Computed values

Li$_2$CdPb (Fm$\bar{3}$m) by PBEsol -> lattice parameter along the a axis 6.735 Å, density 7.250 g/cm^3, mean nearest-neighbor separation 2.917 Å; vs observed: a = 6.69 Å (diffraction)
3C-SiC (F-43m), +2% biaxial strain in the (111) plane by PBEsol -> lattice parameter along the a axis 4.412 Å, density 3.103 g/cm^3, mean nearest-neighbor separation 1.891 Å, minimum first-shell coordination distance d$_{min}$ of C 1.891 Å, longest C bond length in the first coordination shell 1.917 Å, out-of-plane strain normal to (111) -0.410 %; vs observed: unstrained SiC (β (cubic), F-43m): a = 4.349 Å; unstrained SiC (β, F-43m): density = 3.18 g/cm³ (whiskers)
wurtzite CdO (P63mc), +3% biaxial strain in the (11-20) plane by PBEsol -> lattice parameter along the a axis 3.684 Å, cell length c 5.856 Å, density 6.436 g/cm^3, mean nearest-neighbor separation 2.203 Å, minimum first-shell coordination distance d$_{min}$ of Cd 2.203 Å, longest Cd bond length in the first coordination shell 2.220 Å; vs observed: unstrained CdO (cubic, Fm-3m): density = 8150 kg/m³ (298 K)
rhombohedral BiAlO$_3$ (R3c), (0001) in-plane biaxial strain of +1% by PBEsol -> lattice parameter along the a axis 5.413 Å, cell length c 13.17 Å, density 8.463 g/cm^3, mean nearest-neighbor separation 1.986 Å, minimum first-shell coordination distance d$_{min}$ of O 1.894 Å, longest O bond length in the first coordination shell 1.972 Å; vs observed: unstrained BiAlO3 (perovskite, R3c): density = 8.201 g/cm³ (from unit-cell volume); unstrained BiAlO3 (trigonal, R3c): a = 5.375, c = 13.393 Å
Al$_2$PAs (P3m1), (0001) in-plane biaxial strain of +1.5% by r2SCAN -> lattice parameter along the a axis 4.003 Å, cell length c 19.18 Å, density 2.992 g/cm^3, mean nearest-neighbor separation 2.410 Å, minimum first-shell coordination distance d$_{min}$ of Al 2.375 Å, longest Al bond length in the first coordination shell 2.458 Å
TaVWN3 (Amm2), at 6 GPa by r2SCAN -> lattice parameter along the a axis 2.795 Å, b lattice parameter 2.846 Å, cell length c 14.72 Å, density 12.98 g/cm^3, mean nearest-neighbor separation 2.140 Å, minimum first-shell coordination distance d$_{min}$ of Ta 2.149 Å
CaPbV$_2$O$_6$ (Amm2) by PBE+U -> lattice parameter along the a axis 3.757 Å, b lattice parameter 7.589 Å, cell length c 9.416 Å
Mn$_3$TeO$_6$ (R$\bar{3}$), (0001) in-plane biaxial strain of -2% by PBE (remark: not the ground state) -> lattice parameter along the a axis 8.760 Å, cell length c 11.09 Å, density 5.253 g/cm^3, mean nearest-neighbor separation 2.005 Å, minimum first-shell coordination distance d$_{min}$ of O 1.963 Å, longest O bond length in the first coordination shell 2.235 Å; vs observed: unstrained Mn3TeO6 (Mg3TeO6 type, R-3): density = 5.31 g/cm³ (X-ray density); unstrained Mn3TeO6 (trigonal corundum-related, Mg3TeO6 type, R-3): a = 8.868, c = 10.673 Å (300 K, powder diffraction)
CuZn2InSe4 (I-42m), at 2 GPa by PBE -> lattice parameter along the a axis 5.737 Å, cell length c 11.50 Å, density 5.483 g/cm^3, mean nearest-neighbor separation 2.448 Å, minimum first-shell coordination distance d$_{min}$ of Se 2.406 Å, longest Se bond length in the first coordination shell 2.613 Å
10H-ZnS, relaxed from P63mc by r2SCAN -> lattice parameter along the a axis 3.809 Å, cell length c 31.12 Å, density 4.138 g/cm^3, mean nearest-neighbor separation 2.333 Å, minimum nearest-neighbour distance for Zn 2.332 Å; vs observed: a = 3.824, c = 31.2 Å (10-layer polytype, diffraction); ZnS (phase not stated): density = 4.08 g/cm³ (CVD)
Sc$_4$InN$_5$ (I4/mmm), uniaxial strain ∥ [110]: +3% by PBEsol -> lattice parameter along the a axis 3.223 Å, cell length c 22.50 Å, density 5.184 g/cm^3, mean nearest-neighbor separation 2.209 Å, minimum first-shell coordination distance d$_{min}$ of Sc 2.184 Å, longest Sc bond length in the first coordination shell 2.320 Å
MnSO4 (Cmcm), +0.8% uniaxial strain along [010] by PBE -> lattice parameter along the a axis 5.315 Å, b lattice parameter 8.243 Å, cell length c 6.910 Å, density 3.313 g/cm^3, mean nearest-neighbor separation 1.591 Å, minimum first-shell coordination distance d$_{min}$ of S 1.473 Å; vs observed: MnSO4 (Cmcm): a = 5.267, b = 8.046, c = 6.848 Å (diffraction, on the paper's own axes); unstrained MnSO4 (α, Cmcm): density = 3.47 g/cm³ (X-ray density, from lattice constants)
GaAl3O6 (R-3), -1% uniaxial strain along [11-20] by PBE -> lattice parameter along the a axis 4.873 Å, cell length c 26.57 Å, density 4.529 g/cm^3, mean nearest-neighbor separation 1.877 Å, minimum first-shell coordination distance d$_{min}$ of Al 1.865 Å, longest Al bond length in the first coordination shell 2.038 Å
LuCr4Ge2 (P42/mnm) by PBE -> lattice parameter along the a axis 7.105 Å, cell length c 4.148 Å
MnFe6Pt2Pd (P4mm), +1% uniaxial strain along [001] by PBEsol -> lattice parameter along the a axis 2.695 Å, cell length c 16.99 Å, density 11.94 g/cm^3, mean nearest-neighbor separation 2.527 Å, minimum first-shell coordination distance d$_{min}$ of Mn 2.396 Å, longest Mn bond length in the first coordination shell 2.403 Å
Y2Fe3Co4B3 (P6/mmm) by PBE -> lattice parameter along the a axis 5.032 Å, cell length c 12.91 Å